| Crystal | Symmetry | System | Method | Remark | Result | measured |
|---|---|---|---|---|---|---|
| BiI6Sb | - | sheet, +1.6% biaxial strain in its plane | DFT-PBEsol | - | mean nearest-neighbour distance 3.027 Å; thickness excluding van der Waals radii 3.545 Å; smallest first-neighbour distance of iodine 3.020 Å; maximum first-shell bond length around iodine 3.079 Å | - |
| ordered W0.75Mo0.25Se2 | Imm2 | +3% uniaxial strain along [001], other dimensions held | GFN1-xTB (tight binding) | doubtful | orientationally averaged effective hole mass (harmonic average) 1.263 m₀ | - |
| Ni9PdPt2 | P4/mmm | - | DFT (LDA) | doubtful: it includes the strain energy of another functional's geometry | E_form 0.03 eV per atom | - |
| PbSe2Zn | - | sheet | PET-OMat-S+D3(BJ) (machine-learned potential) | without LO-TO splitting | top zone-centre optical mode 241 1/cm | - |
| AlBi2O6Sc | R3 | - | SevenNet-l3i5 (machine-learned potential) | - | GH 54.98 GPa; isotropic Young's modulus in the Voigt–Reuss–Hill (VRH) scheme 140.8 GPa; single-crystal elastic constant C11 220.0 GPa; single-crystal elastic constant C12 106.3 GPa; single-crystal elastic constant C13 47.13 GPa; single-crystal elastic constant C33 155.8 GPa | - |
| CaF2-type Ga2Pt | - | - | DFT-PBE | - | volume per atom 18.1 Å3/atom | volume = 17.21 Å³/atom (diffraction) |
| K2O6SbTa | P4/mmm | - | DFT-r2SCAN | - | calculated energy band gap 1.43 eV | - |
| As4Ca4GaLi | Cm | - | PET-OMat-S (machine-learned potential) | - | E_form -0.99 eV per atom | - |
| C2SiTa | P-4m2 | - | DFT-PBE | - | DOS within ~0.2 eV of EF 0.529 states/eV per atom; avg. Fermi velocity vF 3.925 10⁵ m/s | - |
| GeSeSr3 | P3m1 | - | DFT-PBE | - | volume per atom 36.1 Å3/atom | - |
| Ga2InN3 | I-4m2 | - | CHGNet 0.3.0 (machine-learned potential) | - | volume per atom 13.0 Å3/atom | - |
| L10 FeNi | - | - | DFT-PBEsol | - | net magnetic moment μ 1.58 μB/atom | Fe0.5Ni0.5 (alloy, Fm-3m): saturation moment per atom = 1.65 μB (magnetisation) |
| GeBi2Te4 | - | sheet, +3% biaxial strain in its plane | HSE06@PBE | - | calculated minimum direct band gap 0.790 eV | - |
| Au2PTe3I2 | Pm | -2% biaxial strain in the (001) plane | DFT-PBE | - | unit-cell parameter a 4.491 Å; unit-cell parameter b 3.987 Å; length of lattice vector c 13.51 Å; theoretical density 7.290 g cm⁻³; mean nearest-neighbour distance 2.799 Å; smallest first-neighbour distance of tellurium 2.518 Å | - |
| TiHf2O6 | C222 | +2.4% shear strain between [100] and [010] | DFT-PBE | - | strain energy per atom 0.611 meV atom⁻¹; shear stress 0.359 GPa | - |
| Nb2O9Rb3Ta | Cm | on the lattice of K3TaNb2O9 | PBE0@PBE | - | calculated energy band gap 4.49 eV | - |
| HfSnS2Se2 | P3m1 | -2.25% uniaxial strain along [11-20] | SevenNet-l3i5+D3(BJ) (machine-learned potential) | - | lowest ω_opt(Γ) (< 0 if imaginary) 19.30 1/cm | - |
| ordered InP0.75As0.25 | Amm2 | - | HSE06@PBE | - | calculated energy band gap 1.05 eV | - |
| MgCdSTe | R3m | +1% biaxial strain in the (11-20) plane, other dimensions held | CHGNet 0.3.0 (machine-learned potential) | - | strain energy per atom 2.121 meV atom⁻¹; mean in-plane normal stress in the tension-positive convention 1.041 GPa | - |
| GeSe | - | sheet | DFT-HSE06 | - | ionization potential 4.77 eV | - |
| ordered Si0.5Ge0.5O2 | I41md | +1% uniaxial strain along [001] | DFT-r2SCAN | - | volume per atom 8.6 Å3/atom | - |
| CdMg5Te6 | C2 | -1% uniaxial strain along [010] | HSE06@PBE | - | calculated minimum direct band gap 1.787 eV | - |
| BrHg2P | R3m | +3% biaxial strain in the (0001) plane, other dimensions held | PBE+D3(BJ) | - | calculated energy band gap 0.00 eV | - |
| LiMg2Pd | Fm-3m | - | WC | - | volume per atom 16.7 Å3/atom | - |
| CoNi2Ru | Cc | +2.4% uniaxial strain along [100] | SevenNet-l3i5 (machine-learned potential) | - | strain energy per atom 4.420 meV atom⁻¹; σ (uniaxial, tension positive) 4.853 GPa | - |
| ordered Si0.5Sn0.5 | Pmma | -3% uniaxial strain along [010] | DFT-PBE | - | volume per atom 27.2 Å3/atom | - |
| Ni6MgAlC2 | P4/mmm | -1.5% biaxial strain in the (001) plane | DFT-PBE | - | unit-cell parameter a 3.735 Å; length of lattice vector c 7.694 Å; theoretical density 6.613 g cm⁻³; mean nearest-neighbour distance 2.033 Å; smallest first-neighbour distance of aluminum 2.574 Å; maximum first-shell bond length around aluminum 2.641 Å | - |
| AlCu | Pm-3m | at 6 GPa | DFT-PBE | - | unit-cell parameter a 2.944 Å; theoretical density 5.891 g cm⁻³; mean nearest-neighbour distance 2.550 Å; smallest first-neighbour distance of aluminum 2.550 Å; maximum first-shell bond length around aluminum 2.550 Å; ΔV/V -4.213 % | AlCu (body-centered orthorhombic) at ambient pressure: density = 5.13 g/cm³ |
| Al5As6Ga | P31m | - | PET-MAD-S 1.6 (machine-learned potential) | - | bulk modulus B 68 GPa | - |
| Fe6SiO8 | P63mc | - | DFT-r2SCAN | - | net magnetic moment μ 0.00 μB/atom | - |
| AsGaMg3 | Pm-3m | - | DFT-PBEsol | - | DOS within ~0.2 eV of EF 0.576 states/eV per atom; GH 15.03 GPa; isotropic Young's modulus in the Voigt–Reuss–Hill (VRH) scheme 39.94 GPa; single-crystal elastic constant C11 81.41 GPa; single-crystal elastic constant C12 17.49 GPa; single-crystal elastic constant C44 8.58 GPa | - |
| InB2Sb3 | P3m1 | - | DFT-PBEsol | - | E_form 0.39 eV per atom | - |